compound; space group; theory; remark; formation energy per atom [eV atom⁻¹]; measured
Ag3AsBa2Sb2Sr; Amm2, #38; PET-OMat-S (machine-learned potential); -; -0.6; -
Hf2NbSe6; C2/m, #12; LDA; doubtful: it includes the strain energy of another functional's geometry; -1.2; -
Mn3CoPtNi; P4mm; r²SCAN; doubtful: it includes the strain energy of another functional's geometry; -0.4; -
NaRuS2; P-3m1, #164; revTPSS; -; -0.6; -
1T-S2Ta; -; LDA+SOC; -; -1.2; S2Ta (P63/mmc): formation enthalpy -354 kJ/mol (powder, Kubaschewski's thermochemical tables)
Si2Sr3Zn4; C2/m, #12; r²SCAN; -; -0.4; -
HfTi3CrC5; R3m; revTPSS; doubtful: it includes the strain energy of another functional's geometry; -0.8; -
NiO6Y2Zn; C2/m, #12; r²SCAN; doubtful: it includes the strain energy of another functional's geometry; -2.6; -
Cd2GeTe4; I-42m, #121; MACE-MPA-0 (machine-learned potential); -; -0.3; -
KScSSe; R3m; LDA; -; -1.9; -
anatase HfO2; I41/amd; HSE; doubtful: it includes the strain energy of another functional's geometry; -3.8; HfO2 (phase not stated): formation enthalpy -1147.7 kJ/mol
Ta3Co7MoAl; P3m1; HSE; doubtful; -0.1; -
BaMoSe3; Pm-3m, #221; GGA-PBEsol; -; -0.9; -
As2B2GaSb; Imm2, #44; r²SCAN; -; 0.1; -
ZnAl3AsTe4; P1; PET-OMAD-S (machine-learned potential); -; -0.4; -
B2Pd3Yb; P6/mmm, #191; GGA-PBEsol; doubtful: two programs disagree under PBEsol; -0.5; -